{"formula": "calcium magnesium oxide (CaMgO₂)", "sg": "R3̄m, No. 166", "xc": "r²SCAN+U", "bulk modulus B0 [GPa]": 136}
{"formula": "Ti₂Si", "sg": "I4/mcm, No. 140", "case": "(110) surface", "xc": "DFT-PBEsol", "surface formation energy [J m⁻²]": 2.70}
{"formula": "CdI2-type cobalt dioxide", "xc": "r²SCAN+U+rVV10", "remark": "the magnetic order is undecided", "largest atom-resolved magnetic moment [μB]": 1.04, "μ_0M_s [T]": 0.00}
{"formula": "FeSi2", "sg": "Cmce", "case": "temperature: 600, carriers: holes, doping: 19", "xc": "DFT-r2SCAN", "p-type power factor anisotropy at 600 K (AMSET, best-axis peak over worst-axis value at the same doping)": 1.8, "figure of merit zT at 600 K and optimal hole doping, using an assumed value of κl": 0.84, "DP constant for holes [eV]": 1.8, "electronic contribution to the dielectric constant as entered in AMSET": 21.0, "relative permittivity εr (static, AMSET input)": 39.2, "effective polar phonon energy [meV]": 57}
{"formula": "YVO4", "sg": "I41/amd", "xc": "DFT-r2SCAN", "κL along a at 300 K (BTE, r2SCAN) [W m-1 K-1]": 8.07, "lattice thermal conductivity along the b axis at 300 K (BTE, r2SCAN) [W m-1 K-1]": 8.07, "c-axis lattice thermal conductivity at 300 K from the Boltzmann transport equation with r2SCAN [W m-1 K-1]": 11.46, "phonon mean free path at 50% cumulative lattice thermal conductivity at 300 K (BTE, r2SCAN) [nm]": 24.9, "mean κ_lat at 300 K with no phonon–isotope scattering (r2SCAN phonon BTE) [W m-1 K-1]": 9.21, "Γ_4ph/Γ_total of heat-carrying phonons at 300 K (r2SCAN, BTE) [%]": 8.2, "expt.": "thermal conductivity 8.9 W/(m K) (in the basal plane, 295 K, quasi-one-dimensional flash method), thermal conductivity 9.5 W/(m K) (single crystal, along c, undoped, approximate literature average)"}
{"formula": "CaAgBi", "sg": "P6₃mc, No. 186", "xc": "r²SCAN+rVV10", "magnetic moment per atom [μB per atom]": 0.00}
{"formula": "ScZr₃N", "sg": "Pm3̄m, No. 221", "xc": "DFT-PBEsol", "elastic shear modulus [GPa]": 69, "Young's modulus (Y) [GPa]": 177}
{"formula": "BaMnS2", "sg": "Pnma", "xc": "DFT-r2SCAN", "heat of formation [eV per atom]": -1.81}
{"formula": "Li₂BaPt", "sg": "Pmmn, No. 59", "xc": "DFT-r2SCAN", "cell volume per atom [Å³/atom]": 23.3}
{"formula": "CaCuSb", "sg": "P63/mmc", "xc": "DFT-r2SCAN", "mass density [g/cm³]": 5.35, "energy above the convex hull of competing phases [meV/atom]": -63, "cohesion energy [eV per atom]": 3.63, "DOS at EF [per eV per atom]": 0.02}
{"formula": "beta-lithium gallate", "case": "gap: G0W0, wavelength: 589, thickness: 500", "xc": "r²SCAN with independent particles and G0W0's gap, where absorption reaches 1 per μm", "threshold energy hν for an absorption coefficient of 1 per micron [eV]": 6.22}
{"formula": "VMoB₂", "sg": "Amm2, No. 38", "xc": "DFT-r2SCAN", "magnetic moment per atom [μB per atom]": 0.00}
{"formula": "AlB2-type magnesium diboride", "sg": "P6/mmm, No. 191", "xc": "DFT-r2SCAN", "spin polarization of the current (negative for minority spin) [%]": 0.00, "minimum plasma frequency over all directions [eV]": 6.77, "largest principal value of the plasma frequency tensor [eV]": 7.30, "resistivity scaling figure of merit ρ0 × λ [10⁻¹⁶ Ω m²]": 9.3, "best-axis resistivity scaling figure of merit ρ0 × λ [10⁻¹⁶ Ω m²]": 8.6, "resistivity scaling figure of merit ρ0 × λ (worst axis) [10⁻¹⁶ Ω m²]": 11.1}
{"formula": "LuWO₄", "sg": "P2/c, No. 13", "xc": "derived from displacements and Berry phases for the dielectric response (r²SCAN+U)", "lowest polar phonon frequency [cm-1]": 135}
{"formula": "MoSi2-type Ti₂Zn", "xc": "DFT-r2SCAN", "magnetic moment per atom [μB per atom]": 0.00}
{"formula": "NaBa3N", "sg": "P63/mmc", "xc": "DFT-r2SCAN", "heat of formation [eV per atom]": -0.39}